First-principles data

We ran r2SCAN on Y2CuNi (space group P4/mmm) and found that its ρ<sub>ph</sub>(300 K) in the ab plane is 19.08 micro-ohm cm, its ρ<sub>c</sub> (phonon-limited, 300 K) is 20.33 micro-ohm cm, its electron-phonon interaction constant lambda is 0.504 and its electronic MFP λ<sub>e</sub> (T = 300 K) is 4.900 nm.
We ran BLYP on TiIrPt<sub>2</sub> (space group #123) and found that its density of electronic states g(E) within roughly 0.4 eV on either side of the Fermi level is 0.535 states/eV per atom.
When Cd<sub>4</sub>BiTeSBr (space group #119) is calculated with PBEsol, the formation enthalpy is -0.27 eV/atom.
When Ga<sub>5</sub>P<sub>3</sub>AsSb (space group #160) is calculated with MACE-MPA-0 (machine-learned potential), the elastic tensor component C<sub>44</sub> is 32.16 GPa, the Poisson's ratio from the Hill-averaged bulk and shear moduli is 0.282, the Vickers hardness (empirical model) is 5.257 GPa, the longitudinal wave velocity of the polycrystalline aggregate is 4.994 km s⁻¹, the transverse acoustic velocity v<sub>T</sub> in polycrystalline form is 2.750 km s⁻¹ and the θ<sub>D</sub>^el is 320.8 K.
We ran r2SCAN on ScSbO<sub>4</sub> (space group #14) and found that its cell length a is 5.715 Å, its lattice parameter b is 4.734 Å, its cell parameter along the c axis is 5.659 Å, its density ρ is 5.380 g/cm³, its mean nearest-neighbor separation is 1.991 Å and its cell angle beta (conventional cell) is 111.5 deg.
We ran HSE06+D3(BJ) on YZnNS (space group #166) and found that its lowest zone-center optical phonon frequency (negative if imaginary) is 59.17 1/cm.
We ran PBEsol on Ga<sub>4</sub>PAs<sub>2</sub>Sb (space group #111) and found that its elastic tensor component C<sub>44</sub> is 51.33 GPa, its Poisson's ratio from the Hill-averaged bulk and shear moduli is 0.249, its Vickers hardness (empirical model) is 6.145 GPa, its longitudinal wave velocity of the polycrystalline aggregate is 4.854 km s⁻¹, its transverse acoustic velocity v<sub>T</sub> in polycrystalline form is 2.807 km s⁻¹ and its θ<sub>D</sub>^el is 324.5 K.
We ran r2SCAN on Li<sub>2</sub>SnGeSe<sub>2</sub>S<sub>2</sub> (space group #42) and found that its average volume per atom is 22.9 Å^3/atom.
When Hg<sub>2</sub>Zn<sub>4</sub>S<sub>3</sub>Se<sub>3</sub> (space group #156) (+1% uniaxial strain parallel to [0001]) is calculated with PBEsol, the E(ε) − E(0) is 0.656 meV per atom and the tension-positive uniaxial stress is 0.931 GPa.
When KNaCdTe<sub>2</sub> (space group #119) is calculated with HSE12, the calculated E<sub>gap</sub> is 1.99 eV.
When Hf<sub>2</sub>TiN<sub>3</sub> (space group #71) is calculated with PBEsol, the density of electronic states g(E) within roughly 0.2 eV on either side of the Fermi level is 0.371 states/eV per atom.
When SnSi7 (space group R3) (+4.5% biaxial strain in the (0001) plane) is calculated with MS2, the average volume per atom is 20.6 Å^3/atom.
We ran r2SCAN on Ca<sub>3</sub>LaFe<sub>4</sub>C<sub>4</sub> (space group #107) ((100)-plane biaxial strain: -0.5%) and found that its average volume per atom is 16.2 Å^3/atom.
We ran BLYP on TiAgZnAl (space group #47) and found that its density of electronic states g(E) within roughly 0.2 eV on either side of the Fermi level is 0.756 states/eV per atom and its mean magnitude of the group velocity on the Fermi surface is 3.533 10⁵ m/s.
We ran LDA on Hf2Nb2CN2 (space group Imm2) and found that its formation enthalpy is -1.47 eV/atom.
We ran r2SCAN+SOC on Y<sub>2</sub>PdCuAl<sub>4</sub> (space group #38) and found that its average volume per atom is 18.5 Å^3/atom.
When SiO2 (space group Ibam) (-3.6% biaxial strain in the (010) plane) is calculated with HISS, the calculated lowest direct bandgap is 8.909 eV. Experiment gives unstrained SiO2 (P42/mnm) an optical gap of 8.75 eV (single crystal, 290 K, optical absorption threshold).
When In2AlGaS4 (space group I-42m) (on the lattice of In2AlGaSe4) is calculated with HSE06 (remark: without LO-TO splitting), the highest phonon wavenumber at q = 0 (without LO–TO splitting) is 458 1/cm.
We ran HSE06 on K<sub>3</sub>Ag<sub>3</sub>P<sub>2</sub> (space group #166) (remark: doubtful: it includes the strain energy of another functional's geometry) and found that its formation enthalpy is -0.36 eV/atom.
We ran vdW-DF2 on B<sub>2</sub>NP (space group #115) and found that its transverse acoustic velocity v<sub>T</sub> in polycrystalline form is 7.850 km s⁻¹ and its θ<sub>D</sub>^el is 1234 K.
We ran r2SCAN on Ba<sub>3</sub>Zn<sub>2</sub>P<sub>4</sub> (space group #12) and found that its lowest zone-center optical phonon frequency (negative if imaginary) is 53.65 1/cm.
When MgSn<sub>2</sub>S<sub>2</sub>Se (space group #71) is calculated with r2SCAN+rVV10, the average volume per atom is 23.0 Å^3/atom.
We ran HSE06 on Ta<sub>3</sub>W<sub>3</sub>Li<sub>4</sub> (space group #38) and found that its calculated E<sub>gap</sub> is 0.00 eV.
When InGaAlN<sub>3</sub> (space group #186) is calculated with PET-MAD-S 1.6 (machine-learned potential), the average volume per atom is 12.4 Å^3/atom.